Q: What does PET-OMat-S (machine-learned potential) give for MnVO₄ (manganese vanadium oxide) in Cmmm (+1% biaxial strain in the (001) plane)?
A: The volume is 10.2 Å3/atom.

Task: estimate the PBE+D3(BJ) result for In2SbI in P63mc (remark: doubtful).
Answer: ε∞ (isotropic average) 11.83 and directionally averaged long-wavelength refractive index 3.439

Task: estimate the DFT (PBEsol) result for a free-standing 2D crystal of titanium diselenide (+1% biaxial strain in its plane).
Answer: E_vac − EF 5.38 eV

Q: What does PET-OMAD-S (machine-learned potential) give for 2H delafossite copper indium oxide (-3% biaxial strain in the (0001) plane)?
A: The elastic strain energy is 15.29 meV per atom and the mean biaxial stress (tension positive) is -6.151 GPa.

Task: estimate the PET-OMAD-S (machine-learned potential) result for Pd₂PtCo₃O₆ (palladium platinum cobalt oxide) in C2/m (at 10 GPa).
Answer: volume 9.7 Å3/atom

Q: What does PBE+D3(BJ) give for beta-hafnium nitride iodide?
A: The average electron effective mass is 1.02 m_e.

Q: What does DFT (PBE) give for barium hydride bromide in P4/nmm?
A: The computed E_gap is 3.21 eV.

Task: estimate the MACE-MPA-0 (machine-learned potential) result for ZnCdGaAl₃O₈ in R3m (+1.5% biaxial strain in the (0001) plane).
Answer: volume 10.8 Å3/atom

Task: estimate the LAK result for RhMoAl₂ intermetallic in P4/mmm.
Answer: density of states N(E) averaged over approximately EF ± 0.2 eV 0.540 states/eV per atom and Fermi-surface average of vF 6.069 10⁵ m/s

Task: estimate the r2SCAN meta-GGA result for KBaTiNbO6 in F-43m (remark: doubtful).
Answer: mh* (harmonic average over directions) 1.363 m_e

Task: estimate the DFT (PBEsol) result for In3AsSb2 in I-4m2 (+2.25% biaxial strain in the (001) plane, other dimensions held).
Answer: average nearest-neighbor distance 2.786 Å, shortest As–neighbor distance in the first coordination shell 2.727 Å and maximum first-shell bond length around arsenic 2.727 Å

Q: What does r2SCAN meta-GGA give for In₄Al₂P₃Sb₃ in Cm (+1.2% uniaxial strain along [100])?
A: The computed lowest direct bandgap is 0.264 eV.

Q: What does SCAN give for FeNi in Pm-3m?
A: The net spin moment is 1.91 μB/atom.
As measured, Fe0.5Ni0.5 (alloy, Fm-3m) has a saturation moment per atom of 1.69 μB (experimental value quoted from Swartzendruber et al.).

Q: What does SCAN give for a free-standing 2D crystal of tin(IV) selenide (+3% biaxial strain in its plane) (remark: doubtful: the differences between the cells may be largely numerical noise or rounding; without LO-TO splitting)?
A: The maximum zone-center phonon frequency (no LO-TO splitting) is 245 cm-1.

Q: What does GFN1-xTB (tight binding) give for InGa₂As₃ (indium gallium arsenide) in Imm2?
A: The volume is 24.4 Å3/atom.

Q: What does SevenNet-l3i5 (machine-learned potential) give for VWO₅ (vanadium tungsten oxide) in Cc (remark: without LO-TO splitting)?
A: The maximum zone-center phonon frequency (no LO-TO splitting) is 948 cm-1.

Q: What does r2SCAN meta-GGA give for a free-standing 2D crystal of GeSnI₄?
A: The electron affinity (EA) is 3.88 eV.

Q: What does DFT (PBEsol) give for PtPd2NiSi4 in Pm (+3% uniaxial strain along [010])?
A: The a is 5.409 Å, the cell length b is 3.577 Å, the unit-cell edge length c is 5.819 Å, the density is 8.539 g/cm3, the average nearest-neighbor distance is 2.374 Å and the shortest Pt–neighbor distance in the first coordination shell is 2.355 Å.

Q: What does DFT (PBEsol) give for V₂GeO in Cmmm (at 4 GPa)?
A: The computed E_gap is 0.00 eV.

Q: What does rev-vdW-DF2 give for WMoO₆ (tungsten molybdenum oxide) in Pm (+2.4% biaxial strain in the (001) plane)?
A: The elastic strain energy is 12.08 meV per atom and the mean biaxial stress (tension positive) is 6.152 GPa.

Task: estimate the DFT (PBE) result for ZnCd2 in I4/mcm.
Answer: volume 20.4 Å3/atom

Task: estimate the r2SCAN meta-GGA result for Ti₆AlSb (titanium aluminum antimonide) in P6̄m2 (at 7.5 GPa).
Answer: computed E_gap 0.00 eV

Q: What does PET-OMat-S (machine-learned potential) give for Ru₄Co intermetallic in R3̄m?
A: The minimum optical phonon frequency ω_min at the Γ point (imaginary modes negative) is 87.51 cm-1.

Q: What does SevenNet-l3i5 (machine-learned potential) give for palladium disulfide in I4₁/amd?
A: The formation energy per atom is 0.02 eV per atom.
In the lab, PdS2 (Pbca) shows a formation enthalpy of -18.7 kcal/mol (298 K).

Q: What does DFT (PBE) give for Mg₂ZrSiO₆ in R3 (remark: doubtful)?
A: The mh* (harmonic average over directions) is 2.586 m_e.

Task: estimate the LAK result for InScMn₂O₆ (indium scandium manganese oxide) in P3̄m1.
Answer: net spin moment 0.80 μB/atom

Q: What does GFN1-xTB (tight binding) give for ZrTi₄N₅ (zirconium titanium nitride) in R3̄m (+2% uniaxial strain along [0001])?
A: The volume is 9.4 Å3/atom.

Q: What does GLLB-SC give for YAgO₂ (yttrium silver oxide) in P6₃/mmc (+1.2% biaxial strain in the (0001) plane)?
A: The computed lowest direct bandgap is 4.562 eV.

Q: What does DFT (PBE) give for ScAsO4 in I-4?
A: The average electron effective mass is 2.14 m_e.

Task: estimate the HSE06 hybrid DFT result for monoclinic dicopper tin trisulfide (remark: doubtful: the step to a band edge, which was taken from another method's bands, may not hold here).
Answer: computed E_gap 0.54 eV

Q: What does r2SCAN meta-GGA give for SrBaHf₂O₆ (strontium barium hafnium oxide) in Cmmm (on the lattice of SrBaTi2O6)?
A: The mh* (harmonic average over directions) is 0.570 m_e.

Q: What does r2SCAN meta-GGA give for SnCO₄ in P321?
A: The computed E_gap is 1.49 eV.